Calculated properties

[HSE] Hg7S5Te2 (R3m): mean atomic volume = 28.5 Å^3/atom
[HSE] rock salt tin monosulfide (remark: doubtful: the cell's symmetry or starting geometry may have kept it from a lower structure): mean atomic volume = 24.4 Å^3/atom [lab value: volume 24.39 Å³/atom (diffraction)]
[r2SCAN+SOC] orthorhombic NiCuBa2Ge6 (Amm2), at 2 GPa: mean atomic volume = 20.2 Å^3/atom
[GGA-PBEsol] cubic AlCr3 (Fm-3m) (remark: doubtful): mean atomic volume = 12.4 Å^3/atom
[TM] orthorhombic Ag2AsS3 (Imm2), -3% biaxial strain in the (100) plane (remark: doubtful: it relaxed to a cell whose proportions differ from the given one's by over 8%): mean atomic volume = 20.8 Å^3/atom
[DFT-LDA] alpha-rhombohedral boron, at 5 GPa: mean atomic volume = 6.9 Å^3/atom [lab value: B (R-3m) at ambient pressure: volume 7.32 Å³/atom (diffraction)]
[GGA-PBEsol] BaSbBi (Cmmm), at 4.5 GPa: mean atomic volume = 30.7 Å^3/atom
[HSE] TiO3 (P63/mmc): mean atomic volume = 13.7 Å^3/atom
[GGA-PBEsol] orthorhombic In2Cu4CaBa (Pmm2): mean atomic volume = 20.7 Å^3/atom
[GGA-PBEsol] orthorhombic Al2InB2N5 (Imm2), -3% uniaxial strain along [001]: mean atomic volume = 9.1 Å^3/atom
[r2SCAN+rVV10] monoclinic SrTlFCl2 (P21/m): mean atomic volume = 27.2 Å^3/atom
[GGA-PBEsol] monoclinic InAlGaBP4 (Pm): mean atomic volume = 19.0 Å^3/atom